According to HSE06 hybrid DFT, epsilon-FeSi (space group P213) (uniaxially strained by +2.4% along [001]) (remark: doubtful: the step to a band edge, which was taken from another method's bands, may not hold here) has a calculated lowest direct bandgap of 1.407 eV. Experiment gives unstrained FeSi (P213) a smallest direct gap of 0.08 eV (single crystal, 4.2 K, infrared reflectivity and THz spectroscopy).
According to GGA-PBE, AlScYN3 (space group P3m1) (uniaxially strained by +1.2% along [1-100]) has a calculated lowest direct bandgap of 1.426 eV.
According to HSE06@PBE, ordered SnS1.25Se0.75 (space group P3m1) (under biaxial strain of +0.8% in the (0001) plane) has a calculated lowest direct bandgap of 1.614 eV. Experimentally, unstrained SnS1.25Se0.75 (alloy, P-3m1) has an optical gap of 1.71 eV (300 K, piezoreflectance).
At the r2SCAN meta-GGA level, ordered Ba0.5Sr0.5ZrO3 (space group Fm-3m) shows a calculated lowest direct bandgap of 3.801 eV.